First-principles data

Q: What does PBE+D3 give for orthorhombic Na2ZnSn2S6 (No. 43)?
A: The lattice parameter along the a axis is 12.975 angstrom, the unit-cell parameter b is 23.377 angstrom and the length of lattice vector c is 7.199 angstrom.
As measured, it has a = 12.951, b = 23.58, c = 7.285 Å (293 K, diffraction, on the paper's own axes).